DFT results

Compound	Space group	System	Functional	Remark	Result	measured
FeB4	Pnnm	+3% uniaxial strain along [010]	OFR2	-	volume 7.2 Å³ per atom	unstrained FeB4 (Pnnm): volume 7.28 Å³/atom (diffraction)
HfTi2C4	Immm	-	DFT-r2SCAN	-	density of states within about 0.2 eV of the Fermi level 0.288 states/eV per atom; shear modulus (Hill average) 110.5 GPa; Young's modulus (Hill average) 290.1 GPa; Poisson's ratio (Hill average) 0.312; longitudinal speed of sound in a polycrystal 7.087 km/s; transverse speed of sound in a polycrystal 3.701 km/s	-
AsCrZr	Pnma	-	DFT-HSE06	-	magnetic moment 0.00 μB per atom	-
Fe7Ga	I4/mmm	-	HSEsol	doubtful	volume 12.2 Å³ per atom	-